Simulation summary

Crystal & Space group & System & Functional & Remark & Result & measured \\
\hline
hexagonal Ti$_2$NBr & #187 & N-site O (ON), under -1% of biaxial strain in the (0001) plane (on the ordered crystal's own axes), 1 in 9 & PBEsol & - & density of states within about 0.4 eV of the Fermi level 0.602 states/eV per atom & - \\
tetragonal NiAl$_4$ & #87 & (001) slab, 3.9 Å film & PBE & - & work function 4.15 eV & - \\
rock-salt YSb & Fm-3m & (001) surface, 18.6 Å film & r2SCAN & - & work function 4.16 eV & - \\
FeNi3B4 & Amm2 & - & PBEsol & - & density of states within about 0.2 eV of the Fermi level 0.414 states/eV per atom; spin polarisation near the Fermi level -13.67 %; largest spin moment on one atom 0.737 μB & - \\
B2 CoFe & #221 & (110) slab, 12.1 Å film & revPBE & - & density of states within about 0.2 eV of the Fermi level 0.564 states/eV per atom; spin polarisation near the Fermi level -53.15 %; largest spin moment on one atom 2.897 μB & - \\
delafossite PdCoO2 & R-3m & neutral O vacancy, 28-atom cell & r2SCAN & - & density of states within about 0.4 eV of the Fermi level 0.219 states/eV per atom & - \\
TaW & - & (100) film, about 10 Å thick, with Ti for the outermost Ta & RPBE & - & work function 3.60 eV & - \\
monoclinic Hf$_2$TiSnO$_8$ & #3 & - & LDA & doubtful & electron effective mass 1.12 electron masses & - \\
LiMgPtSn & F-43m & - & PBEsol & - & lattice constant a 6.415 Å & a = 6.397 Å (diffraction) \\
tetragonal strontium carbide & #139 & (110) slab, 11.6 Å film & r2SCAN & - & mean distance to the nearest neighbour 1.764 Å; distance between the film's outermost nuclei 8.724 Å; shortest distance between two atoms 1.255 Å & - \\
orthorhombic Ag$_2$CuSn & #31 & (100) slab, 4.6 Å film & LDA & - & work function 4.77 eV & - \\
zinc-blende CdSe & F-43m & (110) surface, 13.2 Å film & PBE+D3(BJ) & doubtful: it includes the strain energy of another functional's geometry & surface energy 0.44 J/m² & - \\
hexagonal Ge$_3$Si & #186 & (10$\bar{1}$0) slab, 13.9 Å film, hydrogen-capped & HSE06@PBE & - & calculated smallest direct gap 1.224 eV & - \\
orthorhombic Ti$_2$TaNbAl$_{12}$ & #47 & neutral Ta on the Al site (TaAl) (site 1 of 6), 32-atom cell, from the pure elements & optB88-vdW & doubtful: it includes the strain energy of another functional's geometry & formation energy 0.90 eV & - \\
rhombohedral Al$_5$P$_3$As$_2$ & #160 & (11$\bar{2}$0) slab, 5.9 Å film & HSE06 & - & ionization energy 5.94 eV & - \\
ZnSiCS & R3m & sheet, 1 layer & PBE+D3(BJ) & doubtful & work function 3.79 eV & - \\
Cs5RbO6 & Imm2 & - & PBEsol & - & static dielectric constant 7.5 & - \\
orthorhombic Cs$_2$PdHgI$_3$Cl$_3$ & #42 & - & revTPSS & doubtful: it includes the strain energy of another functional's geometry & energy of mixing from Cs2PdHgCl6 and Cs2PdHgI6 in the I4/mmm structure 17.43 meV/atom & - \\
cubic RuCoAl$_2$ & #225 & neutral Al vacancy defect (VAl), 32-atom cell & r2SCAN+rVV10 & - & density of states within about 0.4 eV of the Fermi level 0.735 states/eV per atom & - \\
orthorhombic Mg$_6$SiSnGe & #44 & - & PET-OMAD-S (machine-learned potential) & - & volume 22.6 Å³ per atom & - \\
CrB-type strontium monosilicide & - & - & SevenNet-l3i5 (machine-learned potential) & - & volume 27.9 Å³ per atom & volume = 27.64 Å³/atom (diffraction) \\
monoclinic Al$_2$InGa$_3$As$_4$N$_2$ & #8 & - & PET-MAD-S 1.6 (machine-learned potential) & - & transverse speed of sound in a polycrystal 3.121 km/s; elastic Debye temperature 388.1 K & - \\
CuPt-ordered GaAlAs2 & R3m & (11-20) surface, 8.1 Å film & PBE & - & surface energy 0.63 J/m² & - \\
orthorhombic HfTa$_2$NbO$_8$ & #44 & (010) slab, 3.5 Å film & PBE & - & work function 5.06 eV & - \\